First-principles data

| compound | space group | case | theory | result | measured |
|---|---|---|---|---|---|
| SnIn2Ag2 | Cm | - | PBEsol | lattice parameter a 9.708 angstrom; b 4.289 angstrom; c 6.760 angstrom; ρ 8.717 g cm⁻³; mean nearest-neighbour distance 2.957 angstrom; β (conventional cell) 130.2 degrees | - |
| CoTbGe | Pnma | - | PBE | lattice parameter a 6.975 angstrom; b 4.271 angstrom; c 7.099 angstrom | - |
| Mn4ZnCoO8 | F-43m | - | PBE+U | lattice parameter a 8.572 angstrom | - |
| SnCoNa2O4 | C2/m | (001) in-plane biaxial strain of -2% | r2SCAN | lattice parameter a 10.60 angstrom; b 3.050 angstrom; c 5.527 angstrom; ρ 5.423 g cm⁻³; mean nearest-neighbour distance 2.143 angstrom; shortest Co nearest-neighbour distance 2.091 angstrom | - |
| Nb3Zr | Cmmm | (001) in-plane biaxial strain of +2.4% | PBEsol | lattice parameter a 3.377 angstrom; b 4.894 angstrom; c 9.053 angstrom; ρ 8.212 g cm⁻³; mean nearest-neighbour distance 2.772 angstrom; shortest Zr nearest-neighbour distance 2.930 angstrom | - |
| ordered Ta0.6Nb0.4C | C2/m | - | PBEsol | lattice parameter a 10.43 angstrom; b 3.141 angstrom; c 7.702 angstrom; ρ 11.93 g cm⁻³; mean nearest-neighbour distance 2.214 angstrom; β (conventional cell) 119.5 degrees | - |
| ordered Zr0.5Ti0.5Si2 | C2/m | (100) in-plane biaxial strain of +1.6% | PBEsol | lattice parameter a 13.81 angstrom; b 3.662 angstrom; c 7.331 angstrom; ρ 4.504 g cm⁻³; mean nearest-neighbour distance 2.540 angstrom; shortest Si nearest-neighbour distance 2.367 angstrom | - |
| Hf2EuNaF11 | I4/m | - | PBE+U | lattice parameter a 8.168 angstrom; c 11.68 angstrom | - |
| ordered Mo0.5W0.5Te2 | - | 2D sheet | LDA | lattice parameter a 3.482 angstrom; b 6.032 angstrom; mean nearest-neighbour distance 2.700 angstrom; distance between the outermost atomic planes 3.610 angstrom | - |
| Mo2W2GeSi7 | P4mm | - | r2SCAN | lattice parameter a 3.223 angstrom; c 15.72 angstrom; ρ 8.425 g cm⁻³; mean nearest-neighbour distance 2.590 angstrom | - |
| Sn2Si4C5Ge | P3m1 | +1% biaxial strain in the (0001) plane | rev-vdW-DF2 | lattice parameter a 3.205 angstrom; c 19.16 angstrom; ρ 4.700 g cm⁻³; mean nearest-neighbour distance 2.000 angstrom; shortest Sn nearest-neighbour distance 2.076 angstrom; largest Sn–ligand distance in the first coordination shell 2.287 angstrom | - |
| L10 CoPt | P4/mmm | - | PBEsol | lattice parameter a 2.657 angstrom; c 3.658 angstrom; ρ 16.33 g cm⁻³; mean nearest-neighbour distance 2.622 angstrom | a = 2.691, c = 3.684 Å (diffraction); CoPt (phase not stated): density 15.7 g/cm³ (X-ray density) |
| AlIn2Sc3N6 | C2/m | (001) in-plane biaxial strain of -1.6% | PBEsol | lattice parameter a 10.37 angstrom; b 3.123 angstrom; c 8.977 angstrom; ρ 5.993 g cm⁻³; mean nearest-neighbour distance 2.169 angstrom; shortest N nearest-neighbour distance 2.096 angstrom | - |
| CdPbTe2 | R-3m | (0001) in-plane biaxial strain of +1% | PBE | lattice parameter a 4.525 angstrom; c 21.64 angstrom; ρ 7.462 g cm⁻³; mean nearest-neighbour distance 3.133 angstrom; shortest Pb nearest-neighbour distance 3.266 angstrom; largest Pb–ligand distance in the first coordination shell 3.266 angstrom | - |
| SnNbTe4 | P3m1 | (0001) in-plane biaxial strain of -0.75% | rVV10 | lattice parameter a 3.929 angstrom; c 13.89 angstrom; ρ 6.457 g cm⁻³; mean nearest-neighbour distance 2.925 angstrom; shortest Te nearest-neighbour distance 2.874 angstrom; largest Te–ligand distance in the first coordination shell 2.978 angstrom | - |
| Gd2Pt3Ge2 | Pbam | - | PBE+U | lattice parameter a 6.846 angstrom; b 9.170 angstrom; c 4.270 angstrom | - |